First-principles data

Formula; Space group; Case; Functional; E_f [eV per atom]; experimental value
Ga₂SiS₅; P2, no. 3; -; r2SCAN+rVV10; -0.78; -
TcNi₂B₂; C2/m, no. 12; -; DFT-r2SCAN; -0.27; -
Co₆B; Cmcm, no. 63; -; DFT-r2SCAN; -0.06; -
alpha-magnesium pyrophosphate; -; -; DFT-r2SCAN; -2.77; -
Ba₃YInSb₄; C2/m, no. 12; -; DFT-r2SCAN; -1.11; -
NbWFe4; P63mc; -; DFT-PBEsol; -0.12; -
PdAu; I41/amd; -; DFT-r2SCAN; -0.11; -
CaGePN3; Pna21; -; DFT-r2SCAN; -0.82; -
Y₂Zn₂O₅; C2/c, no. 15; -; DFT-r2SCAN; -2.73; -
FeAl (iron monoaluminide); P4/mmm, no. 123; -; r2SCAN+rVV10; -0.19; FeAl (B2, Pm-3m): formation enthalpy -50 kJ/mol
ScCr₂Nb₃N₆; P6₃/mcm, no. 193; -; DFT-r2SCAN; -1.35; -
Zn₂InO₄; Fd-3m, no. 227; -; DFT-r2SCAN; -1.41; -
PdSc₂O₄; P2₁/c, no. 14; -; DFT-r2SCAN; -2.84; -
LiY2VN4; P21; no spin; DFT-r2SCAN; -1.38; -
Cu2Fe3CrO8; P2221; -; DFT-r2SCAN; -1.53; -
SrAlO₂F; P-42₁m, no. 113; -; DFT-r2SCAN; -3.47; -
Mn2CrS3; C2/c; -; DFT-HSE06; -1.09; -
Zn2ZrTiTe6; Pm; no spin; r2SCAN+rVV10; -0.73; -
InVO₃; Pnma, no. 62; -; r2SCAN+U; -2.17; -
W₂MoO₇; P1, no. 1; -; r2SCAN+U+rVV10; -2.13; -
Y₂Cu₂O₅; Pnma, no. 62; -; r2SCAN+U; -2.51; Y2Cu2O5 (Pna21): formation enthalpy -2210 kJ/mol (powder, 298.15 K)
FeHgSn2; P1; -; DFT-r2SCAN; 0.05; -
LaAl2; I41/amd; -; DFT-r2SCAN; -0.51; LaAl2 (Fd-3m): formation enthalpy -150.7 kJ/mol
Mg₃O₂(SeO₃); P-1, no. 2; -; r2SCAN+rVV10; -2.29; -